Computed values

According to PBE+D3(BJ), AgCuAl₂ (space group Pmmm, #47) has a DOS near EF (about ±0.4 eV) of 0.298 states/eV per atom.
According to PBE, the (001) surface of rock-salt NbC (space group Fm-3m) (17.9 Å film) has a DOS near EF (about ±0.2 eV) of 0.397 states/eV per atom.
At the PBE level, Na3SbSe2S2 (space group Fmm2) shows a compression modulus of 17 GPa.
According to MS2, the (0001) surface of corundum-type In2O3 (space group R-3c) (9.7 Å film) has an ionization potential (IP) of 6.6 eV. Measurements on In2O3 (Ia-3) find an ionisation energy of 8.15 eV.
According to PBE+D3(BJ), a nanosheet of WMo₂SnTe₈ (space group Pm, #6) (layer number N = 1) has a formation energy per atom of 0.0 eV/atom.
According to LDA, the (112̄0) face of YNaOS (space group P3m1, #156) (film thickness 8.5 Å) (remark: doubtful: it includes the strain energy of another functional's geometry) has a specific surface energy of 0.5 J m-2.
According to optB88-vdW, the (110) face of Ru₂PtNi (space group Pmmm, #47) (film thickness 4.3 Å) has a WF of 5.4 eV.
According to LDA, a sheet of 2H-MoTe2 (space group P63/mmc) (1 layer) has a calculated smallest valence-to-conduction band gap at the same k-point of 1.088 eV. Experimentally, bulk MoTe2 (P63/mmc) has a smallest direct gap of 1.06 eV (spectroscopic ellipsometry).